According to DFT (PBEsol), Y2Os2CGe2 (C2/m, monoclinic) has a calculated Eg of 0.00 eV.
At the MN15-L level, Ti4VIn3 (I4/mmm) shows a calculated Eg of 0.00 eV.
At the DFT-LDA level, LuNbO4 (P2/c) shows a calculated Eg of 3.33 eV.
According to AM05, Pb2ZnSe2Te (I-4m2, tetragonal) has a calculated Eg of 0.23 eV.
At the HSE06@PBE level, GeO (Cmce, orthorhombic) shows a calculated Eg of 2.68 eV.
At the hybrid DFT (HSE06) level, GaAsO4 (C2/m, monoclinic) shows a calculated Eg of 3.20 eV.
At the r2SCAN+D3(BJ)-ATM level, C16H4Cl4N4 (P-1) (+1% biaxial strain in the (010) plane, other dimensions held) shows a calculated Eg of 1.75 eV.
According to r2SCAN+rVV10, In5Ga3P8 (C2/m) has a calculated Eg of 0.00 eV.
According to WC, MnPt3Ni12 (P4/mmm, tetragonal) has a calculated Eg of 0.00 eV.
According to DFT (PBEsol), FeCo7 (Pmmm, orthorhombic) has a calculated Eg of 0.00 eV.
At the DFT (PBEsol) level, beta-PtO2 shows a calculated Eg of 0.56 eV. Measurements on PtO2 (P-3m1) find a band gap of 1.8 eV (nanostructure, quoted from Jin et al.).
According to HSE06+D3(BJ), SiP2O6F2 (P-3, trigonal) has a calculated Eg of 8.63 eV.
At the hybrid DFT (HSE06) level, SbAs3S4Te2 (Cm, monoclinic) shows a calculated Eg of 1.09 eV.
At the DFT-LDA level, HfIr (P4/mmm) (on the lattice of NbIr) shows a calculated Eg of 0.00 eV.
At the vdW-DF-cx level, Hf2Co2Zn (Immm, orthorhombic) shows a calculated Eg of 0.00 eV.
At the hybrid DFT (HSE06) level, BaSrZrTaO6 (P4/nmm, tetragonal) (+2.25% [001]/[110] shear strain) shows a calculated Eg of 0.00 eV.